Calculated properties

compound, space group, system, functional, remark, result, observed
double perovskite Ba₂LuO₆Ru, -, -, HSE06 hybrid DFT, -, volume 14.1 Å^3/atom, volume 14.15 Å³/atom (diffraction)
monoclinic BC₃N₃Sr₂, C2, -, r2SCAN meta-GGA, -, theoretical VBM–CBM gap 0.31 eV, -
rhombohedral Cl₄FeMn, R3̄m, -, r2SCAN+U+rVV10, -, formation enthalpy -1.42 eV per atom, -
tetragonal CaF₄Li₂, P4/nmm, -, r2SCAN meta-GGA, -, volume 10.6 Å^3/atom, -
monoclinic Ba₂LaO₆Pu, P2₁/c, -, r2SCAN meta-GGA, -, energy release (−ΔE) on reactive uptake of CO₂ 2.26 eV per molecule; first-step CO₂ uptake by mass 11.7 %, -
hexagonal CrKO₂, P6₃mc, -, DFT (PBE), -, theoretical min. direct gap 1.95 eV, -
rhombohedral Al(SeO₃)Br·6H₂O, R3, -, r2SCAN+rVV10, -, energy relative to competing phases 23 meV/atom, -
trigonal KO₈S₂Y, P3̄m1, -, r2SCAN meta-GGA, -, formation enthalpy -2.24 eV per atom, -
cubic MoPa₂U, Fm3̄m, -, DFT (PBE), -, volume 21.3 Å^3/atom, -
vacancy-ordered double perovskite Cs₂I₆Pd, -, -, r2SCAN with spin-orbit coupling, -, valence-band-edge spin splitting calculated with r²SCAN 0.000 meV; Rashba spin-orbit coupling strength at the top of the valence band in r2SCAN 0.00 eV Å; CBM spin splitting (r2SCAN) 0.000 meV; Rashba parameter at the conduction band minimum (r2SCAN) 0.00 eV Å; valence-band-edge valley splitting calculated with r²SCAN 0.000 meV, -
orthorhombic K₂NiO₃, Cmcm, -, r2SCAN+rVV10, -, site magnetic moment (max.) 1.79 μB; magnetic polarization J 0.00 T; FM stabilisation energy against the most favourable competing order -268 meV per magnetic atom, -
tetragonal BiK₂Mg₂Sb, P4/nmm, "gap: HSE06, wavelength: 589, thickness: 500", "r2SCAN with independent particles and HSE06's gap, where absorption reaches 1 per μm", -, photon energy at which the absorption coefficient reaches 1 μm⁻¹ 1.43 eV, -
orthorhombic B₄NaO₈Sm, P2₁2₁2, -, r2SCAN meta-GGA, -, volume 11.2 Å^3/atom, -
Fe2P-type BaI₂, -, -, r2SCAN meta-GGA, -, ρ_calc 5.07 g cm⁻³; cohesive energy Ec 3.60 eV per atom, "BaI2 (C23, Pnma): density 5.15 g/cm³; BaI2 (Pnma): cohesive energy 236.3 kcal/mol"
PbO2, I41/amd, -, r2SCAN meta-GGA, -, net magnetization 0.00 μB per atom, -
BeHF, P-4, -, r2SCAN meta-GGA, -, net magnetization 0.00 μB per atom, -
rhombohedral H₆Li₂O₆Pt, R3, -, r2SCAN+rVV10, -, ρ_calc 4.67 g cm⁻³; cohesive energy Ec 3.95 eV per atom, -
monoclinic Cl₅RbTc, C2/c, -, r2SCAN+rVV10, -, net magnetization 0.00 μB per atom, -
La2Te2S, Ibam, -, DFT (PBE), -, formation enthalpy -1.76 eV per atom, -
trigonal AlF₆H₆LiO₂, P3̄m1, -, r2SCAN+rVV10, -, formation enthalpy -2.19 eV per atom, -
triclinic CuF₆Sn, P1̄, -, r2SCAN meta-GGA, the magnetic order is undecided, net magnetization 0.12 μB per atom, -
Co7Ga6Ge2, R-3m, -, r2SCAN meta-GGA, -, volume 12.2 Å^3/atom, -
cubic Eu₃O₄Sr, Pm3̄m, -, r2SCAN meta-GGA, -, site magnetic moment (max.) 6.67 μB; magnetic polarization J 1.87 T; modulus of the electron spin polarization P(EF) 86 %; FM stabilisation energy against the most favourable competing order 26 meV per magnetic atom, -
rhombohedral AuCl₃Li₂, R3̄m, compare: mixture, PBE against the same mixture, -, PBE decomposition energy Ed (compound minus competing-phase mixture) 17 meV/atom, -
GdHf2O5F, Imm2, -, r2SCAN meta-GGA, -, site magnetic moment (max.) 6.84 μB; magnetic polarization J 0.00 T; FM stabilisation energy against the most favourable competing order -1 meV per magnetic atom, -
orthorhombic Cl₇Cs₂O₅Ta₃, Amm2, no spin, rev-vdW-DF2, -, volume 23.7 Å^3/atom, -
rhombohedral Br₆K₃NaV, R3̄m, -, r2SCAN+U, -, site magnetic moment (max.) 2.60 μB; magnetic polarization J 0.00 T; FM stabilisation energy against the most favourable competing order -1 meV per magnetic atom, -
cubic CrTe₂, Fd3̄m, -, DFT (PBE), -, site magnetic moment (max.) 2.76 μB; magnetic polarization J 0.37 T; modulus of the electron spin polarization P(EF) 47 %; FM stabilisation energy against the most favourable competing order 48 meV per magnetic atom, CrTe2 (P-3m1): saturation moment per atom 0.7 μB (magnetisation)
rhombohedral BiInTe₃, R3m, -, r2SCAN+rVV10, -, exfoliation energy normalised by in-plane area 18.7 meV/Å², -
tetragonal CoFeKO₄, I4̄, -, r2SCAN meta-GGA, -, net magnetization 0.00 μB per atom, -
TlSnF3, Cmcm, -, r2SCAN+rVV10, -, volume 19.4 Å^3/atom, -
rhombohedral Al₂As₂PbS, R3m, -, r2SCAN meta-GGA, -, formation enthalpy -0.61 eV per atom, -